{"formula": "Ga3AlP2As2", "sg": "P3m1", "case": "+2.4% uniaxial strain along [1-100], other dimensions held", "xc": "GGA-PBEsol", "remark": "doubtful", "mean electronic relative permittivity": 11.22, "long-wavelength refractive index (mean over directions)": 3.350}
{"formula": "SrNb2S6", "sg": "C2/m", "xc": "GGA-PBEsol", "remark": "doubtful", "mean electronic relative permittivity": 9.574, "long-wavelength refractive index (mean over directions)": 3.094}
{"formula": "KRb2Cu3AsP", "sg": "R3m", "xc": "GGA-PBEsol", "mean electronic relative permittivity": 7.243, "long-wavelength refractive index (mean over directions)": 2.691}
{"formula": "MgAl2O4", "sg": "Cmcm", "case": "+0.75% uniaxial strain along [100]", "experiment": "unstrained MgAl2O4 (Fd-3m): electronic permittivity = 3 (from n squared); unstrained MgAl2O4 (spinel, Fd-3m): refractive index = 1.717 (single crystal, at 589 nm)", "xc": "r²SCAN+D3(BJ)-ATM", "mean electronic relative permittivity": 3.095, "long-wavelength refractive index (mean over directions)": 1.759}
{"formula": "GaO", "sg": "Immm", "xc": "GGA-PBEsol", "mean electronic relative permittivity": 4.957, "long-wavelength refractive index (mean over directions)": 2.227}
{"formula": "2H-SiC", "sg": "P63mc", "case": "+2.4% biaxial (11-20) strain at constant perpendicular cell length", "experiment": "unstrained SiC (2H, P63mc): refractive index = 2.6686 (at 500 nm); unstrained SiC (P63mc): electronic permittivity = 6.51 (in the basal plane, long-wavelength limit of Cauchy fit to measured indices)", "xc": "DFT-LDA", "mean electronic relative permittivity": 7.210, "long-wavelength refractive index (mean over directions)": 2.685}
{"formula": "SrSnV2O8", "sg": "P-3m1", "xc": "r²SCAN+D3(BJ)-ATM", "mean electronic relative permittivity": 3.434, "long-wavelength refractive index (mean over directions)": 1.853, "birefringence (extraordinary less ordinary index)": -0.064}
{"formula": "SrTaNO2", "sg": "I4cm", "xc": "GGA-PBEsol", "remark": "doubtful", "mean electronic relative permittivity": 6.378, "mean lattice thermal conductivity at 300 K [W/(m K)]": 7.766, "lattice thermal conductivity across the c axis at 300 K [W/(m K)]": 8.025, "lattice thermal conductivity along the c axis at 300 K [W/(m K)]": 7.247, "mean lattice thermal conductivity at 300 K with a single isotope of each element [W/(m K)]": 7.779, "long-wavelength refractive index (mean over directions)": 2.526}
{"formula": "Ca4MgZnO6", "sg": "C2/m", "xc": "r2SCAN meta-GGA", "mean electronic relative permittivity": 3.692, "long-wavelength refractive index (mean over directions)": 1.921}
{"formula": "K2BeGeTe4", "sg": "I-4", "case": "+2% equibiaxial strain in (001)", "xc": "SOGGA11", "mean electronic relative permittivity": 7.045, "long-wavelength refractive index (mean over directions)": 2.654}
{"formula": "Li4CuNBrCl", "sg": "Imm2", "case": "-1% biaxial strain in the (010) plane", "xc": "r²SCAN+D4", "mean electronic relative permittivity": 4.153, "long-wavelength refractive index (mean over directions)": 2.038}
{"formula": "In2BiSbS6", "sg": "Pmn21", "xc": "r2SCAN meta-GGA", "mean electronic relative permittivity": 8.098, "long-wavelength refractive index (mean over directions)": 2.846}